Calculated properties

Formula; Space group; System; Functional; Remark; Calculated bandgap [eV]; measured
SrLa; P-6m2; (11-20) surface, 3.9 Å film; DFT-PBE; -; 0.00; -
CdZnS2; R3m; (11-20) surface, 7.9 Å film; RPBE+D3; -; 2.14; -
ZrAl; P4/mmm; -; DFT-PBEsol; -; 0.00; ZrAl (Cmcm): band gap 0 eV (metallic, no gap)
Na3In2CoO6(010) surface; C2/m, no. 12; 4.7 Å thick layer; DFT-r2SCAN; -; 0.85; -
GaInO3; R-3, no. 148; -; DFT-PBEsol; -; 1.67; GaInO3 (β-Ga2O3 type, C2/m): band gap 3.3 eV (approximate)
Cs2ZrI6; Fm-3m; (111) surface, 20.0 Å film; HSE06@PBE; -; 3.01; -
Ge2SeTe; P2_1/m, no. 11; two-dimensional crystal, 1 monolayer; vdW-DF-cx; -; 0.61; -
2H-SiC; P63mc; -; GLLB-SC; -; 3.83; band gap 3.2 eV (2H)
CdI2-type magnesium diiodide; -; two-dimensional crystal, layer count 3; rev-vdW-DF2; -; 3.55; -
MgHfN2; I-42d; (110) surface, 6.9 Å film; HSE06@PBE; -; 2.23; -
Si4CSn3; Pm, no. 6; -; LAK; -; 0.35; -
GeBiSbTe4; R3m, no. 160; two-dimensional crystal, 1 monolayer; DFT-PBE; -; 0.41; bulk GeBiSbTe4 (trigonal, R-3m): band gap 0.2 eV
Pb4TeSSe2; P4mm, no. 99; -; DFT-HSE06; -; 0.62; -
KTlCl2; P-3m1; (10-10) surface, 11.2 Å film; DFT-PBEsol; -; 3.57; -
AuCuAl4; Cmme, no. 67; -; DFT-PBE; -; 0.00; -
TaNbCN(010) surface; Cm, no. 8; 6.0 Å thick layer; DFT (LDA); -; 0.00; -
zinc monoxide; -; film with its surfaces parallel to the (100) planes, roughly 11 angstroms thick; DFT (LDA); -; 1.01; -
rock-salt silver monochloride(110) surface; Fm-3m, no. 225; 15.4 Å thick layer; DFT-HSE06; -; 2.44; bulk AgCl (Fm-3m): band gap 3.2 eV (298 K)
In2Ga2PAs3; Pmm2, no. 25; -; PBEsol+D3(BJ); -; 0.00; -
PdNiGeSi(001) surface; P2_1, no. 4; 16.7 Å thick layer; DFT (LDA); -; 0.00; -
Ni3Cl5Br; Cm, no. 8; -; r2SCAN0; -; 5.04; -
BaSrHfZrO6; Cm, no. 8; -; HSE06@PBE; -; 5.55; -
WMoN2(11-20) surface; P3m1, no. 156; 5.8 Å thick layer; DFT-PBE; doubtful: the gap is so narrow that the bands may be crossed or inverted; 0.03; -
rhombohedral boron nitride; -; two-dimensional crystal, 1 monolayer; r2SCAN+rVV10; -; 5.18; BN (R3m): optical gap 6.15 eV (film, 1 layer, 4 K, deep-UV reflectance contrast)